Q: What does PBE+D3(BJ) give for trigonal Hf6 S6 Se1 Te5 in #157?
A: The formation energy is -1.27 eV per atom.

Task: estimate the PBEsol result for the (111) face-centered cubic Pd surface (6.7 Å thick film).
Answer: density of states within about 0.2 eV of the Fermi level 2.454 states/eV per atom

Q: What does PBE give for the (010) orthorhombic Si1 Ti1 surface in #65 (6.3 Å thick film)?
A: The surface energy is 1.11 J/m².

Q: What does PBE+D3(BJ) give for 2H-LaBr2 in #194 (remark: doubtful)?
A: The density of states within about 0.4 eV of the Fermi level is 0.874 states/eV per atom.

Q: What does PBEsol give for CoZn3O4 in Pm (remark: doubtful)?
A: The density of states within about 0.4 eV of the Fermi level is 0.155 states/eV per atom.

Task: estimate the PBEsol result for orthorhombic Ba1 Si1 in #63.
Answer: formation energy -0.48 eV per atom
When it is measured, the formation enthalpy is -100 kJ/mol (give or take 0.03, by Knudsen effusion).

Task: estimate the MACE-MPA-0 (machine-learned potential) result for the (100) tetragonal Co1 Cu1 Ni1 surface in #107 (6.2 Å thick film).
Answer: surface energy 2.15 J/m²

Task: estimate the PBE+D3(BJ) result for the (100) tetragonal Ca1 Ge2 Zn2 surface in #129 (8.5 Å thick film).
Answer: work function 3.88 eV

Task: estimate the PBEsol result for a cadmium substitutional on magnesium in cubic H3 Mg3 N1 in #221 (substituted fraction x = 1/12).
Answer: lattice constant a 4.220 Å, mean distance from the doped site to its 6 nearest neighbours 2.178 Å and change in volume per atom 2.195 %

Q: What does PBE+D3(BJ) give for a neutral vacant tellurium site (site 8 of 9) in a sheet of Bi2 Sb4 Te9 (30-atom simulation cell)?
A: The electron affinity is 4.29 eV.

Q: What does optB88-vdW give for a (0001) film of Zr3Al (about 10 Å thick, with Na for the outermost Zr)?
A: The work function is 3.39 eV.

Q: What does HSE03 give for AlInB2O6 in R-3?
A: The theoretical band gap is 5.75 eV.

Task: estimate the LDA (VWN) result for a (110) thin film of Al (approx. thickness 10 Å, Cu instead of the outermost Al).
Answer: density of states within about 0.2 eV of the Fermi level 0.331 states/eV per atom

Task: estimate the PBEsol result for the (100) tetragonal La1 O4 Ta1 surface in #119 (4.0 Å thick film).
Answer: surface energy 0.48 J/m²

Q: What does rVV10 give for a 2D sheet of 2H-MoTe2 (3L)?
A: The ionization potential is 4.90 eV.
Experiment gives MoTe2 (P63/mmc) an ionisation energy of 4.9 eV ((0001) face, photoemission).

Q: What does PBE give for rhombohedral Al2 As1 Bi1 in #160?
A: The volume is 28.1 Å³ per atom.

Task: estimate the PBE result for a neutral vacant silicon site in tetragonal Ge2 N4 Si1 in #122 (28-atom simulation cell).
Answer: net spin moment of the cell 4.001 μB and largest spin moment on one atom 0.482 μB

Task: estimate the PBE+D3(BJ) result for a 2D sheet of trigonal S1 Se1 W1 in #164 (4L).
Answer: electron affinity 4.31 eV

Q: What does PBE give for orthorhombic Ge1 O3 Zn1 in #72?
A: The lattice constant a is 9.888 Å, the lattice constant b is 10.07 Å, the lattice constant c is 5.768 Å, the density is 4.300 g/cm³, the mean distance to the nearest neighbour is 1.809 Å and the mean distance from Ge to its 4 nearest neighbours is 1.768 Å.

Task: estimate the WC result for the (010) orthorhombic Ge1 O4 Sn1 surface in #65 (6.6 Å thick film).
Answer: electron affinity 6.33 eV

Q: What does PBE give for Be2AlNi3 in P-3m1?
A: The bulk modulus is 169 GPa.

Q: What does HSE06@PBE give for trigonal Al2 Ga1 N3 in #164?
A: The theoretical smallest direct gap is 5.482 eV.
Measurements on Al2 Ga1 N3 (alloy, P63mc) find a band gap of 4.87 eV (film, optical transmittance and reflectance).

Task: estimate the PBEsol result for the (0001) hexagonal close-packed Rh surface (4.3 Å thick film).
Answer: mean distance to the nearest neighbour 2.614 Å, distance between the film's outermost nuclei 2.100 Å and shortest distance between two atoms 2.614 Å

Task: estimate the PBEsol result for cubic Ag1 Cu4 Sm1 in #216 (remark: not the ground state).
Answer: lattice constant a 7.104 Å
In the lab, it shows a = 7.186 Å (AuBe5 type, powder, X-ray diffraction).

Q: What does revPBE give for cubic C1 Hf4 N3 in #221 (remark: doubtful: it includes the strain energy of another functional's geometry)?
A: The energy of mixing from HfN and HfC in the Fm-3m structure is -48.95 meV/atom.

Task: estimate the PBEsol result for monoclinic O3 S3 Y4 in #6.
Answer: formation energy -2.87 eV per atom

Q: What does PBEsol give for orthorhombic Cd1 Ni3 Si2 Ti3 in #38?
A: The volume is 13.6 Å³ per atom.

Q: What does HSE06@PBE give for a 2D sheet of monoclinic Bi2 Sb2 Se1 Te5 in #12 (2L)?
A: The electron affinity is 4.34 eV.

Task: estimate the r2SCAN result for a neutral boron-on-phosphorus antisite in orthorhombic B3 N1 P2 in #44 (relative to the pure elements, supercell of 30 atoms).
Answer: formation energy 2.47 eV

Task: estimate the SevenNet-0 (machine-learned potential) result for a neutral vacant arsenic site (site 1 of 3) in monoclinic As3 In5 P2 in #8 (relative to the pure elements, supercell of 30 atoms).
Answer: formation energy 1.56 eV

Task: estimate the MACE-MPA-0 (machine-learned potential) result for hexagonal Co1 Ge2 Mn1 in #191.
Answer: shear modulus (Hill average) 77.32 GPa, Young's modulus (Hill average) 194.3 GPa, elastic constant C11 239.7 GPa, elastic constant C12 101.1 GPa, elastic constant C13 58.55 GPa and elastic constant C33 279.3 GPa

Q: What does PBE+D3(BJ) give for an antimony substitutional on titanium in trigonal Sn1 Te4 Ti1 in #156 (substituted fraction x = 1/4)?
A: The lattice constant a is 4.023 Å, the lattice constant c is 12.53 Å, the mean distance from the doped site to its 6 nearest neighbours is 2.970 Å and the change in volume per atom is 2.690 %.